{"compound": "Cu2ZnSiS4", "space_group": "Pc, no. 7", "experimental value": "Cu2ZnSiS4 (wurtz-stannite, Pmn21): smallest direct gap 3.39 eV (single crystal, E perpendicular to c, extrapolated to 0 K, piezoreflectance)", "method": "HSE", "calculated lowest direct band-gap energy E_dir [eV]": 3.121}
{"compound": "Ba-Pb-Bi compound Ba2PbBi2", "space_group": "Cmc21, no. 36", "method": "GGA-PBEsol", "remark": "doubtful: the gap is so narrow that the bands may be crossed or inverted", "calculated lowest direct band-gap energy E_dir [eV]": 0.273}
{"compound": "CuAl3As2S2", "space_group": "P-4m2", "method": "HSE", "calculated lowest direct band-gap energy E_dir [eV]": 2.319, "hole effective mass (harmonic mean over directions) [m_e]": 0.438}
{"compound": "SiSSe", "space_group": "P21/c", "system": "+1% uniaxial strain along [001]", "method": "rMS-RPBEl", "calculated lowest direct band-gap energy E_dir [eV]": 3.371}
{"compound": "Ca2LaNbO6", "space_group": "C2/m", "method": "HSE", "calculated lowest direct band-gap energy E_dir [eV]": 4.777}
{"compound": "F", "space_group": "Cmce, no. 64", "system": "at 2 GPa", "method": "B3LYP", "calculated lowest direct band-gap energy E_dir [eV]": 6.432}
{"compound": "TlHBr2", "space_group": "I4/mcm, no. 140", "method": "r²SCAN", "calculated lowest direct band-gap energy E_dir [eV]": 2.752}
{"compound": "magnesium beryllium zinc sulfide (MgBeZn2S4)", "space_group": "I-42m, no. 121", "method": "HSE", "calculated lowest direct band-gap energy E_dir [eV]": 4.197, "median ħω of optical transitions [eV]": 7.875}
{"compound": "UO3", "space_group": "P212121", "experimental value": "UO3 (P21): band gap 2.17 eV (experimental value quoted from Idriss)", "method": "SOGGA11-X", "calculated lowest direct band-gap energy E_dir [eV]": 6.225}
{"compound": "lonsdaleite Si", "system": "-1.2% biaxial strain in the (11-20) plane", "experimental value": "unstrained Si (Fd-3m): smallest direct gap 3.48 eV", "method": "HSEsol", "calculated lowest direct band-gap energy E_dir [eV]": 1.517}
{"compound": "TiSnSe4O12", "space_group": "P-1", "method": "HSE", "calculated lowest direct band-gap energy E_dir [eV]": 4.345}
{"compound": "zincblende CdSe", "space_group": "F-43m, no. 216", "experimental value": "band gap 1.7 eV (sphalerite, 300 K, direct)", "method": "GW (G0W0@PBE)", "calculated lowest direct band-gap energy E_dir [eV]": 1.187}